Computed values

Within rev-vdW-DF2, NbMoSe4 (P-6m2, no. 187) (under biaxial strain of -1.5% in the (0001) plane) is found to have a volume of 21 Å³/atom. Within PET-OMAD-S (machine-learned potential), Ga3PSb2 (P3m1, no. 156) (uniaxially strained by +3% along [11-20]) is found to have a volume of 26 Å³/atom. Within PET-OMat-S (machine-learned potential), RuPdGe (P4/nmm, no. 129) (under biaxial strain of -1.5% in the (001) plane) is found to have a volume of 15 Å³/atom. A sheet of InGe2SbS5 was studied in r2SCAN meta-GGA (remark: doubtful), where its electron affinity equals 5.2 eV. Lu6GaAlC2 (P4/mmm, no. 123) was studied in DFT (PBEsol) (remark: doubtful), where its density of states within about 0.2 eV of the Fermi level equals 0.178 states/eV per atom. Within r2SCAN meta-GGA, AlBN2 (Pmm2, no. 25) (P = 4.5 GPa) is found to have an electron effective mass of 0.65 m_e. TiGeSiO6 (P2, no. 3) (uniaxially strained by -3.6% along [001]) was studied in DFT (PBEsol), where its hole mass (harmonic mean over directions) equals 2.328 m_e, its energy relative to the unstrained cell equals 5.091 meV/atom and its uniaxial stress, positive in tension equals -2.537 GPa. CsLaZr2O6 (Amm2, no. 38) was studied in SevenNet-l3i5 (machine-learned potential), where its lowest optical phonon at the zone centre (negative if imaginary) equals -33.65 cm⁻¹. Within DFT (PBE), YAlN2 (I41/amd) (remark: without LO-TO splitting) is found to have a highest zone-center phonon of 629 cm-1. Co2NiIn3 (P-3m1, no. 164) was studied in TPSS (remark: doubtful: it includes the strain energy of another functional's geometry), where its formation energy equals 0.0 eV/atom. TaNbO5 (Pmn21, no. 31) (uniaxially strained by +2% along [001]) was studied in DFT (PBE), where its lattice constant a equals 3.821 Å, its lattice constant b equals 3.936 Å, its lattice constant c equals 13.32 Å, its density equals 5.864 g/cm³, its mean distance to the nearest neighbour equals 1.891 Å and its shortest distance from O to its first shell of neighbours equals 1.802 Å. InGaN2 (Pmn21, no. 31) (uniaxially strained by -1% along [010]) was studied in GFN1-xTB (tight binding), where its energy relative to the unstrained cell equals 0.494 meV/atom and its uniaxial stress, positive in tension equals -1.076 GPa. Lu2InGaSe6 (P-3m1, no. 164) was studied in PET-MAD-S 1.6 (machine-learned potential) (remark: without LO-TO splitting), where its highest zone-center phonon equals 258 cm-1. Experiment gives MnPd3Ge2 (Pnma) a = 6.91, b = 3.146, c = 16.504 Å (on the paper's own axes). MnPd3Ge2 (Pnma, no. 62) was studied in DFT (PBE), where its lattice constant a equals 6.949 Å, its lattice constant b equals 3.162 Å and its lattice constant c equals 16.66 Å. TlNaI2 (P4/mmm, no. 123) was studied in HSE06@PBE, where its computed band gap equals 2.5 eV. PbBi2ZrO6 (R3, no. 146) was studied in DFT-LDA (remark: doubtful), where its electron effective mass equals 0.82 m_e. Measurements on ZrO2 (P42/nmc) find a highest zone-centre phonon of 648 cm⁻¹ (tetragonal, powder, Raman spectroscopy). tetragonal zirconia was studied in DFT (PBEsol) (remark: without LO-TO splitting), where its highest zone-center phonon equals 641 cm-1. HfSSe (P-3m1, no. 164) (P = 4 GPa) was studied in B3PW91 (remark: doubtful: the step to a band edge, which was taken from another method's bands, may not hold here), where its computed smallest direct gap equals 1.990 eV. Within Stillinger-Weber (force field), HgZnSe2 (P3m1, no. 156) is found to have a shear modulus (Hill average) of 22.50 GPa, a Young's modulus (Hill average) of 59.87 GPa, an elastic constant C11 of 100.4 GPa, an elastic constant C12 of 47.18 GPa, an elastic constant C13 of 38.57 GPa and an elastic constant C33 of 84.48 GPa. K3Au3Sb2 (R-3m, no. 166) (+1.5% [0001] uniaxial strain, lateral dimensions fixed) was studied in DFT (PBE), where its lowest optical phonon at the zone centre (negative if imaginary) equals 27.08 cm⁻¹. Within RPBE, Sc2InN3 (Immm, no. 71) (under biaxial strain of -1.2% in the (001) plane) is found to have an energy relative to the unstrained cell of 4.363 meV/atom and a mean in-plane stress, positive in tension of -4.811 GPa. Within DFT (PBEsol), NaAg2NbTe4 (I-42m, no. 121) is found to have a volume of 33 Å³/atom. In the lab, Ta2C (P-3m1) shows a volume of 13.77 Å³/atom (293 K, diffraction). Within DFT (PBE), anti-CdI2-type tantalum hemicarbide is found to have a volume of 14 Å³/atom. WMoN2 (P-6m2, no. 187) was studied in r2SCAN meta-GGA, where its density of states within about 0.4 eV of the Fermi level equals 0.360 states/eV per atom and its energy relative to the P3m1 order with 6% unlike pairs equals -3.342 meV/atom.